Computed values

formula; space group; case; expt.; theory; remark; result
Si5 Sn1; P3m1; (112̄0) slab, 5.9 Å thick hydrogen-passivated film; -; DFT-PBE; doubtful: it includes the strain energy of another functional's geometry; surface formation energy with respect to the bulk and H₂ molecules 0.087 J/m2
antifluorite K₂Se; Fm3̄m; -; volume = 37.69 Å³/atom (diffraction); DFT (r2SCAN); -; atomic volume 38 Å^3/atom
Br1 O1 Sb1; P4/nmm; 2D form, 2 monolayers; -; PBE+D3(BJ); -; ionization potential (IP) 6.6 eV
Al2 As5 Ga3; R3m; point defect Sn_{As} (site 2 of 5), 20% Sn doping; -; DFT-PBE; -; "lattice parameter a 4.075 Å; lattice constant c 51.72 Å; average of the 4 shortest interatomic distances from the doping site 2.694 Å; relative change in volume per atom 4.756 %"
Mo2 S2 Se1 Te1; P3m1; neutral point defect V_{Se}, periodic cell with 24 atoms; -; r2SCAN+D3(BJ); doubtful; "net spin magnetisation per cell 0.125 Bohr magnetons; largest on-site spin moment 0.048 Bohr magnetons"
PdSe2; Pa-3; (001) surface, 6.2 Å film; -; MACE-MPA-0 (machine-learned potential); -; surface energy per unit area 0.2 J/m2
Al1 Ga3 In1 P5; R3m; -; -; DFT (r2SCAN); -; "calculated largest eigenvalue gap in the neighborhood of the Fermi level 1.610 eV; calculated energy of the lowest unoccupied state relative to the highest occupied state 1.610 eV"
Zn; -; slab model of the (0001) surface, ~7 Å thick; -; WC; -; vacuum work function 4.2 eV
rhombohedral graphite (C); R3̄m; neutral point defect Hᵢ, -0.75% biaxial strain in the (0001) plane, 32-atom supercell; -; DFT (LDA); doubtful; "net spin magnetisation per cell 0.401 Bohr magnetons; largest on-site spin moment 0.018 Bohr magnetons"
Al1 Ge1 Na1; P4/nmm; (100) slab, 12.4 Å thin film; -; DFT-PBEsol; -; near-Fermi-level density of states (DOS, window half-width ≈ 0.2 eV) 0.100 states/eV per atom
Mg2Ag; I4/mmm; (001) surface, 10.1 Å film; -; WC; -; near-Fermi-level density of states (DOS, window half-width ≈ 0.2 eV) 0.323 states/eV per atom
Ge3 N8 Si3; P6̄; neutral point defect Hᵢ, periodic cell with 28 atoms; -; DFT-PBEsol; -; maximum host-atom displacement Δr_max 0.165 Å
In2PAs; P3m1; (11-20) surface, 8.4 Å film; -; r2SCAN+D3(BJ); -; ionization potential (IP) 5.5 eV
MgZn4SSe4; R3m; (11-20) surface, 8.0 Å film; -; vdW-DF-C09; doubtful: it includes the strain energy of another functional's geometry; surface energy per unit area 0.6 J/m2
Al1 Cu1; R3̄m; (101̄0) slab, 4.8 Å thin film; -; PET-OMat-S (machine-learned potential); -; surface energy per unit area 1.1 J/m2
TiS; P-6m2; -; TiS (P63/mmc): formation enthalpy = -269.8 kJ/mol (thermochemical tables of Kubaschewski et al.); SevenNet-0 (machine-learned potential); -; formation energy -1.4 eV per atom